DSH predicts that AlAs (biaxially strained by +2% in the (111) plane, cell otherwise fixed) has a theoretical VBM–CBM gap of 2.26 eV. Experiment gives unstrained AlAs (zinc blende, F-43m) a band gap of 2.1 eV (photoresponse of surface barrier contact).
BEEF-vdW predicts that NaBrF2 [P6_3/mmc] (remark: without LO-TO splitting) has a maximum zone-center phonon frequency (no LO-TO splitting) of 483 cm^-1.